Computed values

With r2SCAN, we obtain for CdHgS₂ (space group Pmc2₁) a mass per unit volume of 6.087 g/cm^3, a mean NN distance of 2.549 Å, an a-axis lattice constant of 4.183 Å, a b of 7.225 Å, a c lattice constant of 6.808 Å and an average bond length from Cd to its 4 closest atoms of 2.545 Å.
Calculations on RbZnP (space group P4/nmm) with r2SCAN yield a mass per unit volume of 4.136 g/cm^3, a mean NN distance of 2.788 Å, an a-axis lattice constant of 4.233 Å, a c lattice constant of 8.148 Å and an average distance from the Rb site to its 13 nearest neighbors of 3.616 Å.
With r2SCAN, we obtain for BaPd₂Ag₄ (space group I4/mmm) a mass per unit volume of 9.266 g/cm^3, a mean NN distance of 2.816 Å, an a-axis lattice constant of 7.105 Å, a c lattice constant of 5.550 Å and an average distance from the Ba site to its 4 nearest neighbors of 3.062 Å.
With rev-vdW-DF2, we obtain for HgGaI (space group P3m1) a mass per unit volume of 6.697 g/cm^3, a mean NN distance of 3.041 Å, an a-axis lattice constant of 4.619 Å, a c lattice constant of 5.332 Å and an average distance from the I site to its 3 nearest neighbors of 3.137 Å.
With r2SCAN, we obtain for CsAgSeF₆ (space group P312) a mass per unit volume of 3.743 g/cm^3, a mean NN distance of 2.124 Å, an a-axis lattice constant of 6.054 Å, a c lattice constant of 6.062 Å and an average distance from the Ag site to its 6 nearest neighbors of 2.451 Å.
With PBEsol, we obtain for Zr₃Sc₃Ru₂Rh₄ (space group I4/mmm) a mass per unit volume of 8.513 g/cm^3, a mean NN distance of 2.772 Å, an a-axis lattice constant of 4.568 Å, a c lattice constant of 19.11 Å and an average distance from the Rh site to its 8 nearest neighbors of 2.791 Å.
Experiment gives GeS2 (phase not stated) a density of 3.01 g/cm³. Calculations on GeS₂ (space group Pnnm) with r2SCAN yield a mass per unit volume of 3.405 g/cm^3, a mean NN distance of 2.292 Å, an a-axis lattice constant of 5.110 Å, a b of 6.576 Å, a c lattice constant of 3.969 Å and an average distance from the Ge site to its 6 nearest neighbors of 2.738 Å.
Calculations on WRu₃In₂ (space group P4/mmm) with r2SCAN yield a mass per unit volume of 12.47 g/cm^3, a mean NN distance of 2.698 Å, an a-axis lattice constant of 3.146 Å, a c lattice constant of 9.637 Å and an average distance from the Ru site to its 12 nearest neighbors of 2.867 Å.
In experiments on TiIr (P4/mmm), a = 2.925, c = 3.446 Å (diffraction). With r2SCAN, we obtain for TiIr (space group P4/mmm) a mass per unit volume of 13.36 g/cm^3, a mean NN distance of 2.703 Å, an a-axis lattice constant of 2.933 Å, a c lattice constant of 3.469 Å and an average distance from the Ir site to its 12 nearest neighbors of 2.780 Å.
With r2SCAN, we obtain for K₄SSe (space group R-3m) a mass per unit volume of 2.066 g/cm^3, a mean NN distance of 3.232 Å, an a-axis lattice constant of 5.338 Å, a c lattice constant of 26.13 Å and an average first-shell bond length around the K site of 3.469 Å.
Calculations on Ga₂Al₂AsP₃ (space group P3m1) with r2SCAN yield a mass per unit volume of 3.569 g/cm^3, a mean NN distance of 2.381 Å, an a-axis lattice constant of 3.892 Å, a c lattice constant of 12.81 Å and an average distance from the P site to its 4 nearest neighbors of 2.379 Å.
Calculations on Cs₂PdTe₂ (space group Immm) with r2SCAN yield a mass per unit volume of 5.327 g/cm^3, a mean NN distance of 3.146 Å, an a-axis lattice constant of 4.094 Å, a b of 8.440 Å, a c lattice constant of 11.32 Å and an average distance from the Te site to its 2 nearest neighbors of 2.677 Å.
Calculations on BaSrSn₂S₆ (space group Amm2) with PBEsol yield a mass per unit volume of 4.691 g/cm^3, a mean NN distance of 2.665 Å, an a-axis lattice constant of 9.672 Å, a b of 3.833 Å, a c lattice constant of 12.50 Å and an average distance from the S site to its 2 nearest neighbors of 2.591 Å.
With r2SCAN, we obtain for Ba₂OsO₆ (space group P-3m1) a mass per unit volume of 7.242 g/cm^3, a mean NN distance of 2.075 Å, an a-axis lattice constant of 5.689 Å, a c lattice constant of 4.588 Å and an average distance from the Ba site to its 12 nearest neighbors of 2.873 Å.
With r2SCAN, we obtain for L12 CrNi3 (space group Pm-3m) (+2% uniaxial strain along [001]) a mass per unit volume of 8.578 g/cm^3, a mean NN distance of 2.477 Å, a shortest Cr–X distance (X in the first shell) of 2.477 Å, a distance from Cr to its farthest first-shell neighbor of 2.511 Å and an average transverse strain of -0.712 %.
With r2SCAN, we obtain for Zr₆ScGa₂O₃ (space group C2/m) a mass per unit volume of 6.459 g/cm^3, a mean NN distance of 2.412 Å, an a-axis lattice constant of 5.500 Å, a b of 9.853 Å, a c lattice constant of 7.756 Å and a conventional-cell β of 107.5 °.
With r²SCAN+D3(BJ), we obtain for InAlTe3 (space group C2/m) a mass per unit volume of 5.184 g/cm^3, a mean NN distance of 2.672 Å, an a-axis lattice constant of 14.22 Å, a b of 4.178 Å, a c lattice constant of 11.37 Å and a conventional-cell β of 95.69 °.
With r2SCAN, we obtain for Hf₂CCd (space group R3m) a mass per unit volume of 11.36 g/cm^3, a mean NN distance of 2.482 Å, an a-axis lattice constant of 3.276 Å, a c lattice constant of 22.70 Å and an average distance from the Cd site to its 13 nearest neighbors of 3.270 Å.
Experiment gives CaZn (CrB type, Cmcm) a density of 3.23 g/cm³ (X-ray density, X-ray diffraction). With PBEsol, we obtain for CaZn (space group Pm-3m) a mass per unit volume of 3.717 g/cm^3, a mean NN distance of 3.128 Å, an a-axis lattice constant of 3.612 Å and an average distance from the Ca site to its 8 nearest neighbors of 3.128 Å.
Calculations on Zr₄PdZn (space group P4/mmm) with r2SCAN yield a mass per unit volume of 7.375 g/cm^3, a mean NN distance of 2.906 Å, an a-axis lattice constant of 3.318 Å, a c lattice constant of 10.98 Å and an average distance from the Zn site to its 12 nearest neighbors of 3.044 Å.
Calculations on SnAs₂Te₄ (space group R-3m) with r²SCAN+rVV10 yield a mass per unit volume of 6.338 g/cm^3, a mean NN distance of 2.927 Å, an a-axis lattice constant of 4.160 Å, a c lattice constant of 40.85 Å and an average distance from the Sn site to its 6 nearest neighbors of 3.091 Å.
Measurements on ZnTe (cubic, F-43m) find a density of 5.636 g/cm³ (single crystal, 298 K). Calculations on ZnTe (space group P4₂/mnm) with r2SCAN yield a mass per unit volume of 5.325 g/cm^3, a mean NN distance of 2.626 Å, an a-axis lattice constant of 7.443 Å, a c lattice constant of 4.345 Å and an average distance from the Te site to its 4 nearest neighbors of 2.653 Å.
Calculations on TaZr₃C₂N₂ (space group Cmmm) with r2SCAN yield a mass per unit volume of 8.735 g/cm^3, a mean NN distance of 2.270 Å, an a-axis lattice constant of 6.479 Å, a b of 9.197 Å, a c lattice constant of 3.233 Å and an average distance from the Ta site to its 6 nearest neighbors of 2.248 Å.
Calculations on V₄Mn₂Ir₅Ru (space group I4/mmm) with PBEsol yield a mass per unit volume of 14.09 g/cm^3, a mean NN distance of 2.581 Å, an a-axis lattice constant of 4.368 Å, a c lattice constant of 17.00 Å, an average bond length from Ru to its 14 closest atoms of 2.781 Å and an average bond length from Ir to its 14 closest atoms of 2.774 Å.
With r2SCAN, we obtain for YRh₂Ga₂C (space group Fmmm) a mass per unit volume of 7.395 g/cm^3, a mean NN distance of 2.222 Å and a ⟨dNN⟩ for Ga of 1.915 Å.
With r2SCAN, we obtain for CaNi₂Zn₂ (space group I4/mmm) a mass per unit volume of 5.927 g/cm^3, a mean NN distance of 2.494 Å, an a-axis lattice constant of 4.006 Å, a c lattice constant of 10.07 Å and an average distance from the Ni site to its 5 nearest neighbors of 2.400 Å.
Calculations on MnInSi (space group Pmmm) with PBEsol yield a mass per unit volume of 6.587 g/cm^3, a mean NN distance of 2.534 Å, an a-axis lattice constant of 4.260 Å, a b of 4.273 Å, a c lattice constant of 5.481 Å and an average distance from the Si site to its 6 nearest neighbors of 2.604 Å.
Calculations on K₄GaI₅ (space group I4) with r2SCAN yield a mass per unit volume of 3.308 g/cm^3, a mean NN distance of 3.384 Å, an a-axis lattice constant of 11.08 Å, a c lattice constant of 7.041 Å and an average distance from the K site to its 6 nearest neighbors of 3.529 Å.
With r2SCAN, we obtain for WRuPtPd (space group Pmmm) a mass per unit volume of 16.58 g/cm^3, a mean NN distance of 2.700 Å, an a-axis lattice constant of 3.789 Å, a b of 3.847 Å, a c lattice constant of 4.030 Å and an average distance from the W site to its 12 nearest neighbors of 2.750 Å.
With PBEsol, we obtain for Cs3AsO4 (space group P63) a mass per unit volume of 3.865 g/cm^3, a mean NN distance of 2.122 Å and an average distance from the Cs site to its 3 nearest neighbors of 2.920 Å.
With r2SCAN, we obtain for PbHg₃S₂Te₂ (space group Amm2) a mass per unit volume of 7.531 g/cm^3, a mean NN distance of 2.678 Å, an a-axis lattice constant of 4.418 Å, a b of 9.861 Å, a c lattice constant of 11.42 Å and an average distance from the Pb site to its 4 nearest neighbors of 2.978 Å.
Calculations on Ba2HfTiRh2Sb4 (space group C222) with r2SCAN yield a mass per unit volume of 7.400 g/cm^3, a mean NN distance of 2.886 Å, an a-axis lattice constant of 5.979 Å, a b of 14.99 Å, a c lattice constant of 5.979 Å and an average distance from the Sb site to its 4 nearest neighbors of 2.741 Å.